{"formula": "rhombohedral barium metatitanate", "xc": "r²SCAN", "remark": "without LO-TO splitting", "highest Γ-point phonon frequency [cm⁻¹]": 541, "experiment": "highest zone-centre phonon = 522 cm⁻¹ (single crystal, Raman scattering)"}
{"formula": "PbHf2SiO8", "sg": "P2", "xc": "CHGNet 0.3.0 (machine-learned potential)", "remark": "without LO-TO splitting", "highest Γ-point phonon frequency [cm⁻¹]": 749}
{"formula": "W2GaCuO8", "sg": "P2, #3", "xc": "PET-MAD-S 1.6 (machine-learned potential)", "remark": "without LO-TO splitting", "highest Γ-point phonon frequency [cm⁻¹]": 824}
{"formula": "Ba2ZrTiO6", "sg": "Fm-3m", "xc": "PBE", "remark": "without LO-TO splitting", "highest Γ-point phonon frequency [cm⁻¹]": 740}
{"formula": "Cs3NbO8", "sg": "I-42m", "xc": "MACE-MPA-0 (machine-learned potential)", "remark": "without LO-TO splitting", "highest Γ-point phonon frequency [cm⁻¹]": 818, "experiment": "highest zone-centre phonon = 835 cm⁻¹ (powder, room-temperature Raman)"}
{"formula": "CoCuAg2", "sg": "P4/mmm", "xc": "EAM (force field)", "remark": "without LO-TO splitting", "highest Γ-point phonon frequency [cm⁻¹]": 225}
{"formula": "ilmenite-type LiNbO3", "sg": "R-3", "case": "at 12 GPa", "xc": "PET-OMAD-S (machine-learned potential)", "remark": "without LO-TO splitting", "highest Γ-point phonon frequency [cm⁻¹]": 785, "experiment": "LiNbO3 (R-3) at ambient pressure: highest zone-centre phonon = 738 cm⁻¹ (powder, Raman scattering)"}
{"formula": "ScBi2FeO6", "sg": "R3", "xc": "PET-OMat-S (machine-learned potential)", "remark": "without LO-TO splitting", "highest Γ-point phonon frequency [cm⁻¹]": 632}
{"formula": "CuAsBr4", "sg": "C2/m, #12", "xc": "MACE-MPA-0+D3(BJ) (machine-learned potential)", "remark": "without LO-TO splitting", "highest Γ-point phonon frequency [cm⁻¹]": 222}
{"formula": "BGaAlSb3", "sg": "P3m1, #156", "xc": "PET-MAD-S 1.6 (machine-learned potential)", "remark": "without LO-TO splitting", "highest Γ-point phonon frequency [cm⁻¹]": 546}
{"formula": "hexagonal diamond Sn", "sg": "P63/mmc", "xc": "GFN1-xTB (tight binding)", "remark": "without LO-TO splitting", "highest Γ-point phonon frequency [cm⁻¹]": 224, "experiment": "Sn (β-Sn, I41/amd): highest zone-centre phonon = 126.6 cm⁻¹ (Γ5 mode, zero-pressure value of fit to pressure data, Raman spectroscopy)"}
{"formula": "SiGe", "sg": "P-3m1, #164", "case": "+3% (0001) biaxial strain", "xc": "PBE", "remark": "without LO-TO splitting", "highest Γ-point phonon frequency [cm⁻¹]": 429, "experiment": "Si0.5Ge0.5 (diamond-type random alloy, Fd-3m): highest zone-centre phonon = 490 cm⁻¹ (film, 300 K, Raman scattering)"}
{"formula": "TaGe", "sg": "F-43m, #216", "xc": "PBEsol", "remark": "without LO-TO splitting", "highest Γ-point phonon frequency [cm⁻¹]": 244}
{"formula": "cinnabar (mercury(II) sulfide)", "xc": "PBE+D3(BJ)", "remark": "without LO-TO splitting", "highest Γ-point phonon frequency [cm⁻¹]": 322, "experiment": "highest zone-centre phonon = 342 cm⁻¹ (Raman and infrared spectroscopy)"}
{"formula": "tungsten(IV) sulfide", "sg": "P63/mmc, #194", "case": "+1% (0001) biaxial strain", "xc": "PBE+D3(BJ)", "remark": "without LO-TO splitting", "highest Γ-point phonon frequency [cm⁻¹]": 434, "experiment": "WS2 (P63/mmc): highest zone-centre phonon = 438 cm⁻¹ (at 300 K, by infrared reflectance, on a pressed pellet)"}
{"formula": "PbSi11", "sg": "P3m1, #156", "xc": "PBEsol", "remark": "without LO-TO splitting", "highest Γ-point phonon frequency [cm⁻¹]": 488}